DFT results

1. ZrTe5 (space group Cmcm): r2SCAN+D4 shear modulus 11 GPa, Young's modulus (Y) 29 GPa [measured: Young's modulus 110 GPa (orthorhombic, single crystal, 298 K, approximate value, flexural, vibrating reed)]
2. Sc7V8MoO32 (space group #5): DFT-r2SCAN (remark: the magnetic order is undecided) largest atom-resolved magnetic moment 1.38 μB, net magnetization 0.07 T, energetic preference for ferromagnetism over the lowest-lying alternative ordering 0.0 meV per magnetic atom
3. Mg3HgTe4 (space group P-43m), Tl on Mg's site: the study of a defect (r2SCAN+rVV10, along one configuration coordinate) defect luminescence FWHM at room temperature 0.32 eV, HR factor of the defect 20.6
4. cubic Laves phase ScNi2: DFT-r2SCAN ρ_calc 6.71 g/cm³, signed distance to the hull of all other phases (positive above) -65 meV per atom, cohesive energy Ec 4.93 eV/atom, DOS at the Fermi level 0.63 per eV per atom
5. Ti5Te (space group #12): DFT-r2SCAN bulk modulus 113 GPa
6. Ba5Pd3 (space group #12): DFT-r2SCAN ρ_calc 5.67 g/cm³, signed distance to the hull of all other phases (positive above) 48 meV per atom, cohesive energy Ec 3.25 eV/atom, DOS at the Fermi level 0.62 per eV per atom
7. Ti3Mo2Si3 (space group #193): r2SCAN+rVV10 elongation of the Wulff shape 1, flatness of the equilibrium crystal shape 1.1, percentage area of the main crystallographic form in the equilibrium habit 32 %, weighted surface energy of the Wulff shape 2.649 J/m², 5 nm particle formation energy -0.383 eV/atom, Wulff crystal sphericity 0.97
8. Ta2S (space group #129): r2SCAN+rVV10 formation enthalpy -0.7 eV/atom
9. SrSn3O4 (space group #190): DFT-r2SCAN ρ_calc 5.80 g/cm³, signed distance to the hull of all other phases (positive above) 72 meV per atom, cohesive energy Ec 4.70 eV/atom
10. Ti6AlSn (space group #187): r2SCAN+rVV10 volume per atom 17 Å³ per atom
11. Ba2CaC6O6N6 (space group R-3): DFT-r2SCAN bulk modulus 59 GPa
12. Ca2Mg(PO4)2 (space group #14): DFT-r2SCAN ρ_calc 3.10 g/cm³, signed distance to the hull of all other phases (positive above) 8 meV per atom, cohesive energy Ec 5.76 eV/atom
13. Ta3O6N (space group #8), substitutional Mo impurity at the Ta site (MoTa): the study of a defect (r2SCAN, against HSE06's band edges) defect formation energy (DFE) with EF at the center of the band gap, under defect-favoring growth conditions 1.31 eV
14. Fe10OF19 (space group #38): r2SCAN+U ρ_calc 4.29 g/cm³, signed distance to the hull of all other phases (positive above) 10 meV per atom
15. wurtzite-stannite Ag2HgSnSe4: r2SCAN+rVV10 volume per atom 28 Å³ per atom [measured: volume 27.13 Å³/atom (diffraction)]
16. Ni4Cu5 (space group #139): DFT-PBEsol theoretical band gap Eg 0.0 eV
17. HgBeTe2 (space group #122): DFT-HSE06 p-type Fermi surface complexity factor calculated with the HSE06 hybrid functional 1.4, HSE06 hole effective mass along the lightest direction 0.43 m_0, largest eigenvalue of the HSE06 hole effective mass tensor 0.46 m_0, minimum vertical separation between the two highest valence bands near the VBM (HSE06) 0.01 eV, assured HSE06 complexity factor for holes 1.4, assured DOS mass md* for holes from HSE06 0.57 m_0
18. Mg3ZnO4 (space group #221): r2SCAN for the defects, against the other code's G0W0 band edges p-type pinning energy E_pin(p) − E_VBM(G₀W₀) 0.32 eV, n-type pinning energy below the G0W0 conduction band minimum 1.15 eV
19. CeYbSe3 (space group #63): r2SCAN+rVV10 net magnetization 0.0 Bohr magnetons per atom
20. Hf4Al3C6 (space group #194): DFT-r2SCAN lowest antisite pair formation energy 3.03 eV
21. KCuPdSe5 (space group P21/m): DFT-r2SCAN ρ_calc 5.03 g/cm³, signed distance to the hull of all other phases (positive above) -18 meV per atom, cohesive energy Ec 3.18 eV/atom
22. Ag16Cu8MoP7Se32 (space group P1): DFT-r2SCAN ρ_calc 5.73 g/cm³, signed distance to the hull of all other phases (positive above) 31 meV per atom, cohesive energy Ec 3.10 eV/atom
23. AgH2As3O9 (space group #2): r2SCAN+rVV10 theoretical band gap Eg 1.4 eV
24. La3ScO6 (space group #206): DFT-r2SCAN shear modulus 46.3 GPa, Young's modulus (Y) 124 GPa